r2SCAN meta-GGA gives Al3TiN4 (Pm-3m) a computed band gap E$_{g}$ of 0.00 eV.

HSE06 hybrid DFT gives cubic Ni$_{16}$Ti$_{7}$SnO$_{32}$ (P$\bar{4}$3m) a computed band gap E$_{g}$ of 3.96 eV.

HSE06 hybrid DFT predicts that orthorhombic Na$_{2}$CdSe$_{2}$ (Ibam) has a computed band gap E$_{g}$ of 2.21 eV.

HSE06 hybrid DFT gives tetragonal ZnIn$_{2}$SnSb$_{4}$ (I$\bar{4}$2m) a computed band gap E$_{g}$ of 0.35 eV.

HSE06 hybrid DFT gives triclinic CrSb$_{3}$C$_{8}$N$_{8}$H$_{20}$F$_{24}$ (P1) a computed band gap E$_{g}$ of 2.97 eV.

HSE06 hybrid DFT predicts that Ca2SnBr6 (R-3m) has a computed band gap E$_{g}$ of 3.03 eV.

HSEsol gives monoclinic CuIn$_{15}$Te$_{8}$S$_{16}$ (Cm) a computed band gap E$_{g}$ of 0.77 eV.

DD-r2SCANH with spin-orbit coupling predicts that monoclinic Zn$_{3}$O(SO$_{4}$)$_{2}$ (P2$_{1}$/m) has a computed band gap E$_{g}$ of 7.82 eV.

DD-RSH-CAM gives LiNO3 (R-3c) a computed band gap E$_{g}$ of 8.55 eV.

HSE06 hybrid DFT predicts that tetragonal LaSbOSe$_{2}$ (P4/nmm) has a computed band gap E$_{g}$ of 0.16 eV. In experiments on it, the band gap is 1.0 eV (powder, diffuse reflectance).

HSE06 hybrid DFT predicts that tetragonal Sr$_{5}$Pb$_{3}$ (I4/mcm) has a computed band gap E$_{g}$ of 0.00 eV.

r2SCAN+rVV10 predicts that cubic CaNb$_{2}$O$_{6}$ (Pm$\bar{3}$) has a computed band gap E$_{g}$ of 2.33 eV.